## Ti2AlN MAX phase
GGA-PBE results
N(E) within ~0.2 eV of E_F: 0.476 states/eV per atom

## rutile magnesium difluoride
HSE06@PBE results
theoretical E_g: 9.29 eV
experimental value: band gap 12.4 eV (reflectance)